First-principles data

At the PET-OMAD-S (machine-learned potential) level, GeBi2Se2Te2 in Imm2 (remark: without LO-TO splitting) shows a top optical phonon of 175 cm-1. According to PBEsol, hexagonal lanthanum oxysulfide (biaxial ε_∥ = +1.2%, (10-10) plane) (remark: without LO-TO splitting) has a top optical phonon of 396 cm-1. At the PBE level, rock-salt TiN in Fm-3m (-1.2% uniaxial strain along [111]) (remark: without LO-TO splitting) shows a top optical phonon of 516 cm-1. At the PBEsol level, AlGa2P3 in I-4m2 (remark: without LO-TO splitting) shows a top optical phonon of 445 cm-1. At the r2SCAN level, PbSi5N8 in R-3m ((0001) biaxial strain, ε_∥ = +4.5%, ε_⊥ = 0) (remark: without LO-TO splitting) shows a top optical phonon of 788 cm-1. According to PBE, ordered Mo0.5W0.5 in P4/mmm (remark: without LO-TO splitting) has a top optical phonon of 252 cm-1. According to PET-OMat-S (machine-learned potential), InGa2AlSb4 in Pmm2 (remark: without LO-TO splitting) has a top optical phonon of 311 cm-1. According to MACE-MPA-0 (machine-learned potential), CoCuSn in P6_3/mmc (remark: without LO-TO splitting) has a top optical phonon of 235 cm-1. At the PBE level, SrMgH4 in Cmc2_1 (remark: without LO-TO splitting) shows a top optical phonon of 1369 cm-1. At the PBE+D3(BJ) level, PtS2 (platinum disulfide) in P-3m1 (remark: without LO-TO splitting) shows a top optical phonon of 330 cm-1. Experiment gives PtS2 (P-3m1) a highest zone-centre phonon of 343 cm⁻¹ (film, Raman). At the GFN1-xTB (tight binding) level, Ga2PAs in P3m1 (remark: without LO-TO splitting) shows a top optical phonon of 327 cm-1. According to MACE-MPA-0 (machine-learned potential), ordered Mg0.5Zn0.5O in P3m1 (biaxial ε_∥ = +1.5%, (0001) plane) (remark: without LO-TO splitting) has a top optical phonon of 492 cm-1. According to PBE, K2PtC2 in P-3m1 ([11-20]–[1-100] shear strain: +3.6%) (remark: without LO-TO splitting) has a top optical phonon of 1782 cm-1. When unstrained K2PtC2 (P-3m1) is measured, the highest zone-centre phonon is 1840 cm⁻¹ (powder, Raman). At the PBE level, MgZnNF in P-6m2 (biaxial ε_∥ = -3%, (0001) plane) (remark: without LO-TO splitting) shows a top optical phonon of 479 cm-1. At the PET-MAD-S 1.6 (machine-learned potential) level, LaCu4Al8 in I4/mmm (remark: without LO-TO splitting) shows a top optical phonon of 332 cm-1. At the MACE-MPA-0+D3(BJ) (machine-learned potential) level, ScGaAl2O6 in R3 (remark: without LO-TO splitting) shows a top optical phonon of 704 cm-1. According to PET-OMat-S (machine-learned potential), Zr3V3C4 in P3m1 (remark: without LO-TO splitting) has a top optical phonon of 624 cm-1. According to r2SCAN, Mg2Zn2S3Se in P3m1 (remark: without LO-TO splitting) has a top optical phonon of 402 cm-1. According to PBE, ordered AlAs0.5Sb0.5 in R3m (remark: without LO-TO splitting) has a top optical phonon of 346 cm-1. At the PBEsol level, GaSb (gallium antimonide) in P4/mmm (remark: without LO-TO splitting) shows a top optical phonon of 106 cm-1. In the lab, GaSb (zinc blende, F-43m) shows a highest zone-centre phonon of 225.6 cm⁻¹ (Raman scattering). According to PET-OMAD-S (machine-learned potential), InScAlN3 in Cm (remark: without LO-TO splitting) has a top optical phonon of 711 cm-1. At the rev-vdW-DF2 level, Ga2SeTe2 in R-3m (remark: without LO-TO splitting) shows a top optical phonon of 194 cm-1. At the r2SCAN level, a sheet of TiSnSSe3 (remark: without LO-TO splitting) shows a top optical phonon of 335 cm-1. According to PBE, zinc-blende indium antimonide (uniaxial [001] strain of -1%) (remark: without LO-TO splitting) has a top optical phonon of 167 cm-1. Experimentally, unstrained InSb (F-43m) has a highest zone-centre phonon of 179.5 cm⁻¹ (300 K, THz-TDS and far-FTIR reflectivity).